Simulation summary

| formula | symmetry | system | theory | remark | result | observed |
|---|---|---|---|---|---|---|
| In4Rh | P2/m, no. 10 | neutral antisite In on the Rh sublattice (In_Rh), In-rich case, periodic cell with 30 atoms | r2SCAN meta-GGA | - | E_form 0.52 eV | - |
| Al5Ga | P-6m2, no. 187 | - | DFT-LDA | doubtful | density of electronic states g(E) within roughly 0.2 eV on either side of the Fermi level 0.374 states/eV per atom | - |
| beta-CuCNS | R3m, no. 160 | In substituting for Cu (In_Cu), site fraction 1/8 | r2SCAN meta-GGA | doubtful: the cell isn't fully relaxed | substitutional energy 0.81 eV | - |
| GaTa3C | Cmcm, no. 63 | Hf substituting for Ta (Hf_Ta) (15-fold site), site fraction 1/18 | GAM | doubtful: it includes the strain energy of another functional's geometry | substitutional energy -0.14 eV | - |
| Ga3Ir2Ba | Cmcm, no. 63 | In substituting for Ga (In_Ga) (6-fold site), site fraction 1/12 | WC | doubtful: it includes the strain energy of another functional's geometry | substitutional energy 0.68 eV | - |
| Sn2SSe3 | Cm | sheet, 2 layers | HISS | doubtful | ionization potential (IP) 6.76 eV | - |
| MoCu2Cl6 | - | neutral Cu-site vacancy (V_Cu) in a sheet, supercell of 36 atoms | r2SCAN meta-GGA | doubtful | vacuum work function 6.17 eV | - |
| Mo2Te3S | Cm, no. 8 | - | r2SCAN+rVV10 | - | mean atomic volume 24.4 Å3/atom | - |
| Co3Nb | R-3m, no. 166 | - | DFT (PBEsol) | - | elastic constant C33 495.4 GPa; elastic constant C44 122.3 GPa; Poisson's ratio from the Hill-averaged bulk and shear moduli 0.280; vL (polycrystal) 6.780 km/s; shear sound speed (polycrystalline) 3.750 km/s; Debye temperature derived from elastic moduli 550.5 K | - |
| Ca2Zn3Al | P63/mmc | (10-10) surface, 9.6 Å film | HSE06 hybrid DFT | - | vacuum work function 2.84 eV | - |
| Ag2KRbTe2 | P-3m1, no. 164 | Mn substituting for Ag (Mn_Ag), site fraction 1/8 | r2SCAN meta-GGA | doubtful: the moment doesn't fit the electron count, so bands are partly filled on this k-mesh | total magnetic moment per cell 4.222 μ_B; largest single-site spin moment (m_max) 4.038 μ_B | - |
| Zn3CdSe4 | P-4m2, no. 115 | Sb substituting for Zn (Sb_Zn) (site 1 of 2), 4.17% Sb-doped | HSE06 hybrid DFT | doubtful | calculated largest spacing between adjacent energy levels near the Fermi level 1.642 eV; total magnetic moment per cell 1 μ_B | Zn3CdSe4 (alloy, F-43m): band gap = 2.46 eV (film, 15 K, photoluminescence) |
| Bi2ZnF12 | P-1, no. 2 | - | BEEF-vdW | doubtful: it includes the strain energy of another functional's geometry | formation energy per atom -1.99 eV atom⁻¹ | - |
| CuHf2Ge2 | C2/m, no. 12 | - | DFT (PBEsol) | - | formation energy per atom -0.62 eV atom⁻¹ | - |
| InAg2CuP2O8 | C2/m, no. 12 | - | HSE06 hybrid DFT | - | volumetric mass density 5.588 g/cm^3; mean nearest-neighbour distance 1.717 Å; unit-cell parameter a 8.568 Å; lattice parameter b 5.553 Å; cell parameter along the c axis 7.391 Å; β angle of the conventional unit cell 99.29 deg | - |
| Ta3HfC2As2 | P3m1, no. 156 | Pb substituting for As (Pb_As) (next to 3 Hf and 3 Ta), site fraction 1/8 | DFT (PBEsol) | - | density of electronic states g(E) within roughly 0.4 eV on either side of the Fermi level 0.271 states/eV per atom | - |
| SnSSe | P63mc, no. 186 | neutral Se-site vacancy (V_Se), supercell of 24 atoms | HSE06+D3(BJ) | - | calculated largest spacing between adjacent energy levels near the Fermi level 0.911 eV; calculated E_LUMO − E_HOMO 0.911 eV | SnSSe (alloy, P-3m1): band gap = 1.59 eV (nanostructure, diffuse reflectance) |
| 6H-silicon carbide | P63mc, no. 186 | Cd substituting for Si (Cd_Si) (site 3 of 3), site fraction 1/24 | r2SCANh | - | calculated E_LUMO − E_HOMO 0.000 eV | - |
| V9W | P21/m | (010) surface, 8.4 Å film | r2SCAN+SOC | doubtful: it includes the strain energy of another functional's geometry | surface energy 2.72 J m-2 | - |
| BiSb3S3Te3 | Pm, no. 6 | 2D slab, N = 2 layers | HISS+SOC | - | calculated Eg 0.72 eV | - |
| beta′-MoO3 | P21/c | Ru substituting for Mo (site 2 of 2), 1 in 8 | r2SCAN+rVV10 | - | calculated largest spacing between adjacent energy levels near the Fermi level 0.362 eV; calculated E_LUMO − E_HOMO 0.362 eV | undoped MoO3 (α, orthorhombic): band gap = 3.0 eV (bulk, approximate value) |
| Sn2ZnY | P4/nmm, no. 129 | - | HSE06 hybrid DFT | - | calculated Eg 0.00 eV | - |
| SnSe (tin selenide) | P21/m, no. 11 | 2D slab, N = 4 layers | rVV10 | doubtful: the cells may differ in a second way, such as a distortion that only some of them made, so their differences needn't come from the stated change | conduction band minimum below the vacuum level 3.87 eV | SnSe (orthorhombic (GeS-type, Pnma)): electron affinity = 4.03 eV ((100) face, photoemission plus optical absorption) |
| ZnRh2Y2 | C2/c, no. 15 | (100) facet, 9.5 Å thick layer | HSE06 hybrid DFT | doubtful: it includes the strain energy of another functional's geometry | surface energy 1.35 J m-2 | - |